PET-OMAD-S (machine-learned potential) predicts that Sc4ZrN5 (I4/m) (on the lattice of Y4ZrN5) has a bulk elastic modulus of 107 GPa.
HISS+SOC gives bcc Nb a DOS within ~0.2 eV of EF of 1.202 states/eV per atom and an average vF of 6.782 10⁵ m/s.
MACE-MPA-0 (machine-learned potential) gives FeLi4P2 (Immm) a min. optical phonon freq. at Γ (imag. as negative) of 105.5 cm-1.
MACE-MPA-0 (machine-learned potential) gives MoRh2 (I4/mmm) (remark: without LO-TO splitting) a top zone-centre optical mode of 224 cm-1.
r2SCAN+rVV10 gives InTi3 (Cmcm) a heat of formation of -0.2 eV/atom.
HSE06 predicts that PbSiN2 (I-42d) (in the CaSiN2 lattice) has a calculated bandgap of 0.9 eV.
HISS gives Na2IrF6 (P-31m) (at 7.5 GPa) a volume per atom of 12 Å3/atom.
r2SCAN predicts that Cd2HgTe3 (Imm2) has a calculated bandgap of 0.6 eV.
Experiment gives unstrained Mg2V2O7 (P-1) a volume of 12.13 Å³/atom (diffraction). PBEsol predicts that Mg2V2O7 (P-1) (+3% biaxial strain in the (001) plane) has a volume per atom of 13 Å3/atom.
r2SCAN+D3(BJ) predicts that ScMo2AlIn3 (Cmmm) (Cmmm order with 25% unlike pairs) has a DOS within ~0.4 eV of EF of 0.531 states/eV per atom.
HSE06 gives SnCN2 (R-3m) a calculated bandgap of 1.1 eV.
PBEsol predicts that RuPdSi2 (P4mm) has a heat of formation of -0.5 eV/atom.
N12 gives Ni2Mn (C2/m) (uniaxial [010] strain of +0.75%) a DOS within ~0.4 eV of EF of 1.206 states/eV per atom and a maximum local spin moment of 2.933 Bohr magnetons.
r2SCAN predicts that BaBF5 (Pmn21) (biaxially strained by +1.5% in the (001) plane) has an average electron effective mass of 0.59 m0.
PBEsol+U gives MnZnF4 (P-1) (remark: not the ground state) a maximum local spin moment of 4.690 Bohr magnetons.
PBEsol gives Cu3FeHf4 (Pmmm) (biaxially strained by +1.6% in the (001) plane) a maximum distance from Cu to its first-shell neighbors of 3.217 Å and an εzz (z normal to the (001) plane) of -1.477 %.
r2SCAN gives ZrHf4C4 (I4/m) a cell parameter a of 7.390 Å, a cell parameter along the c axis of 4.611 Å, a ρ of 11.25 g/cc and an average nearest-neighbor distance ⟨dNN⟩ of 2.230 Å.
PBEsol predicts that Bi4In2CuAu (P3m1) (biaxially strained by +1% in the (0001) plane) has a volume per atom of 27 Å3/atom.
HSEsol predicts that Au2BeF4 (I-42m) has a calculated smallest valence-to-conduction band gap at the same k-point of 0.765 eV.
optB88-vdW gives ZnPtVLi (F-43m) a volume per atom of 14 Å3/atom.
Experimentally, unstrained SnSe (orthorhombic, distorted NaCl, Pnma) has a hole mass of 0.15 m_e. SOGGA predicts that SnSe (P21/m) (uniaxial [100] strain of -3%) (remark: doubtful: the gap is so narrow that the bands may be inverted) has a hole eff. mass (directional harmonic avg.) of 0.069 m0.
rVV10 predicts that IrAg2I6 (R-3) has a volume per atom of 33 Å3/atom.
HSE06 predicts that Sn2PbSr3O9 (P-3m1) (under 16 GPa pressure) has a calculated smallest valence-to-conduction band gap at the same k-point of 3.388 eV.
PET-OMAD-S (machine-learned potential) gives wurtzite HgTe (P63mc) an energy difference ΔE with respect to the P63/mmc phase of -113.8 meV atom⁻¹.
LDA gives MnAuS2 (P2/c) (remark: doubtful: it includes the strain energy of another functional's geometry) a heat of formation of -0.4 eV/atom.
TM predicts that Al5Ta (R32) has a heat of formation of -0.2 eV/atom.
HSE06+D3(BJ) predicts that TiSe2 (P63mc) (remark: doubtful: it includes the strain energy of another functional's geometry) has a total energy relative to the octahedrally coordinated 1T polytype of 10.85 meV atom⁻¹.
HSE06 predicts that V2Zr3C3N2 (I4/mmm) has a DOS within ~0.2 eV of EF of 0.370 states/eV per atom.
PBEsol predicts that CoFe2LuC (P4/mmm) (in the ScFe2CoC lattice) has a bulk elastic modulus of 259 GPa.
HSE06 predicts that VHgF6 (R-3) has a maximum local spin moment of 0.966 Bohr magnetons.
r2SCAN gives Ba2Pt3CuSn4 (P-4m2) (+4.5% uniaxial strain along [001]) a cell parameter a of 4.678 Å, a cell parameter along the c axis of 11.16 Å, a ρ of 9.511 g/cc, an average nearest-neighbor distance ⟨dNN⟩ of 2.892 Å, a minimum first-shell distance around Sn of 2.699 Å and a maximum distance from Sn to its first-shell neighbors of 2.815 Å.
r2SCAN gives Ti4Ir2Co (R-3m) a cell parameter a of 4.309 Å, a cell parameter along the c axis of 20.84 Å, a ρ of 9.437 g/cc and an average nearest-neighbor distance ⟨dNN⟩ of 2.607 Å.